First-principles data

EuGe2-type calcium disilicide (-1.5% biaxial strain in the (11-20) plane) was studied in DFT (PBEsol), where its calculated VBM–CBM gap equals 0.0 eV. Experimentally, unstrained CaSi2 (3-layer polytype, R-3m) has a band gap of 0 eV (metallic, no gap). TaNiAgZn (space group P4mm) (at 8 GPa) was studied in DFT (PBEsol), where its density of states N(E) averaged over approximately EF ± 0.2 eV equals 0.735 states/eV per atom. Sr2RuSnO6 (space group I4/m) was studied in r2SCAN meta-GGA, where its largest single-site spin moment (m_max) equals 1.517 μB. Within DFT (PBE), Au₂Bi (space group P6₃/mmc, No. 194) is found to have a mean atomic volume of 22 Å3/atom. In experiments on Au2Bi (Fd-3m), the volume is 20.87 Å³/atom (diffraction). Zn₂Cd₄SeTe₅ (space group Pmm2, No. 25) (+2.4% biaxial strain in the (010) plane) was studied in DFT (PBEsol), where its electron effective mass m* equals 0.05 m_e. Within DFT-LDA, MnAu (space group Pm3̄m, No. 221) (+0.5% uniaxial strain along [001]) is found to have a density of states N(E) averaged over approximately EF ± 0.4 eV of 0.643 states/eV per atom, a largest single-site spin moment (m_max) of 3.479 μB, an energy difference ΔE with respect to the unstrained lattice of 0.014 meV atom⁻¹ and a uniaxial stress σ (positive in tension) of 0.043 GPa. Experiment gives unstrained MnAu (distorted CsCl type, P4/mmm) an ordered moment of 3.5 μB (for Mn). Within r2SCAN meta-GGA, ScCu₂InO₄ (space group C2/m, No. 12) (-1.5% uniaxial strain along [001]) is found to have an a of 11.70 Å, a unit-cell edge length b of 3.279 Å, a length of lattice vector c of 5.593 Å, a density of 5.505 g/cm3, an avg. NN distance rNN of 1.911 Å and a d_min(In–first shell) of 2.177 Å. Y₄AgHg₂Cd (space group R3̄m, No. 166) was studied in DFT (PBEsol), where its enthalpy of formation equals -0.5 eV per atom. Within DFT (PBEsol), Hf₄Zr₃Sn (space group Pmm2, No. 25) (-1.5% uniaxial strain along [010], other dimensions held) is found to have a density of states N(E) averaged over approximately EF ± 0.2 eV of 0.878 states/eV per atom, an energy difference ΔE with respect to the unstrained lattice of 2.867 meV atom⁻¹ and a uniaxial stress σ (positive in tension) of -3.008 GPa. Within AM05, MgZnHgTe₃ (space group Imm2, No. 44) (+2% biaxial strain in the (001) plane) is found to have a calculated minimum direct band gap of 0.674 eV. Within DFT (PBEsol), a two-dimensional (2D) nanosheet of GaTe (gallium telluride) (+2% biaxial strain in its plane) is found to have a calculated VBM–CBM gap of 1.4 eV. Ti3Ta2Co4Cu (space group P4mm) was studied in MACE-MPA-0 (machine-learned potential) (remark: doubtful: it relaxed to a cell whose proportions differ from the given one's by over 8%), where its bulk elastic modulus equals 171 GPa. BaZrO3 (space group I4/mcm) was studied in DFT (PBEsol), where its a equals 5.911 Å, its length of lattice vector c equals 8.381 Å, its density equals 6.274 g/cm3, its avg. NN distance rNN equals 2.247 Å and its d_min(Ba–first shell) equals 2.857 Å. Measurements on BaZrO3 (cubic perovskite, Pm-3m) find a density of 6.24 g/cm³. KBr (space group Pm-3m) was studied in r2SCAN meta-GGA, where its harmonic average of the effective mass of holes over crystal directions equals 1.116 m_e, its Hill-averaged shear modulus GH equals 10.15 GPa, its modulus of elasticity (Hill average) equals 25.85 GPa, its elastic stiffness constant C11 equals 45.75 GPa and its elastic stiffness constant C12 equals 5.61 GPa. In the lab, KBr (Fm-3m) shows a shear modulus of 7.85 GPa and a Young's modulus of 27 GPa. YInN₂ (space group R3̄m, No. 166) was studied in DFT (PBE), where its harmonic average of the effective mass of holes over crystal directions equals 0.616 m_e, its Hill-averaged shear modulus GH equals 76.37 GPa, its modulus of elasticity (Hill average) equals 197.1 GPa, its elastic stiffness constant C11 equals 301.9 GPa and its elastic stiffness constant C12 equals 99.17 GPa. Within GFN1-xTB (tight binding), SiGe (space group Pmma) (remark: without LO-TO splitting) is found to have a top zone-centre optical mode of 434 1/cm. In the lab, Si0.5Ge0.5 (diamond-type random alloy, Fd-3m) shows a highest zone-centre phonon of 490 cm⁻¹ (film, 300 K, Raman scattering). Within DFT-LDA, Sr₃MgPtO₆ (space group R3̄c, No. 167) (+0.8% uniaxial strain along [1-100]) is found to have an a of 9.528 Å, a length of lattice vector c of 11.00 Å, a density of 6.699 g/cm3, an avg. NN distance rNN of 2.137 Å, a d_min(Mg–first shell) of 2.138 Å and a maximum distance from Mg to its first-shell neighbors of 2.144 Å. Experiment gives unstrained Sr3MgPtO6 (R-3c) a = 9.643, c = 11.111 Å (293 K, diffraction). Ga₂AlAs₃ (space group Imm2, No. 44) was studied in PET-OMAD-S (machine-learned potential), where its wavenumber of the lowest-lying optical phonon at the Brillouin zone centre (negative if imaginary) equals 72.05 1/cm. Within PET-MAD-S 1.6 (machine-learned potential), rocksalt lanthanum arsenide (space group Fm3̄m, No. 225) is found to have a bulk elastic modulus of 61 GPa. In experiments on LaAs (Fm-3m), the bulk modulus is 92 GPa. full-Heusler TiFe₂Sn (-1.5% biaxial strain in the (001) plane, other dimensions held) was studied in r2SCAN meta-GGA, where its calculated VBM–CBM gap equals 0.3 eV. CrVSe2Te2 (space group P-6m2) was studied in rev-vdW-DF2, where its density of states N(E) averaged over approximately EF ± 0.2 eV equals 0.530 states/eV per atom, its spin polarization near EF equals -10.18 % and its largest single-site spin moment (m_max) equals 0.786 μB. Mg₂Zn₃O₅ (space group Imm2, No. 44) (-2.25% biaxial strain in the (001) plane, other dimensions held) was studied in DFT (PBEsol), where its calculated minimum direct band gap equals 1.611 eV. As measured, Zn0.6Mg0.4O (alloy, wurtzite, P63mc) has an optical gap of 4.35 eV (film, 298 K, approximate, excitonic absorption edge, barrier layers, optical transmittance). Within vdW-DF-C09, CoNi2Fe3 (space group P3m1) is found to have a density of states N(E) averaged over approximately EF ± 0.2 eV of 0.873 states/eV per atom, a spin polarization near EF of -55.52 % and a largest single-site spin moment (m_max) of 2.589 μB. ScAlO₃ (scandium aluminate) (space group R3m, No. 160) (-2% uniaxial strain along [11-20]) was studied in rev-vdW-DF2, where its harmonic average of the effective mass of holes over crystal directions equals 0.876 m_e, its energy difference ΔE with respect to the unstrained lattice equals 3.013 meV atom⁻¹ and its uniaxial stress σ (positive in tension) equals -4.636 GPa. BaCaZr₂O₆ (space group P4/mmm, No. 123) was studied in DFT (PBEsol), where its density equals 5.340 g/cm3, its avg. NN distance rNN equals 2.227 Å, its a equals 4.139 Å, its length of lattice vector c equals 8.274 Å and its mean bond length between the Zr site and its 6 nearest neighbours equals 2.069 Å. Within DFT (PBE), a two-dimensional (2D) nanosheet of SbVSe₄ (+1.6% uniaxial strain in its plane, at right angles to a shortest lattice vector) is found to have a calculated VBM–CBM gap of 0.0 eV. BiNbO4 (space group Cmmm) was studied in DFT (PBEsol), where its mean atomic volume equals 14 Å3/atom. In experiments on BiNbO4 (P-1), the volume is 13.55 Å³/atom (diffraction). Within r2SCAN meta-GGA, LiGaSe₂ (lithium gallium selenide) (space group Pmn2₁, No. 31) (remark: doubtful: it includes the strain energy of another functional's geometry) is found to have an energy relative to the ordered I4̄2d structure of 85.15 meV atom⁻¹. BiSbSeTe₂ (space group R3m, No. 160) was studied in PBE0@PBE, where its calculated minimum direct band gap equals 0.239 eV. LiAgCuTe2 (space group C2/m) was studied in SevenNet-0 (machine-learned potential) (remark: doubtful: it relaxed to a cell whose proportions differ from the given one's by over 8%; without LO-TO splitting), where its top zone-centre optical mode equals 386 1/cm. Within DFT-LDA, LiCaTiH₆ (space group F4̄3m, No. 216) (remark: doubtful: it includes the strain energy of another functional's geometry) is found to have an enthalpy of formation of -0.3 eV per atom. TiTaRu₂ (space group Fm3̄m, No. 225) (at 6 GPa) was studied in revPBE, where its mean atomic volume equals 15 Å3/atom.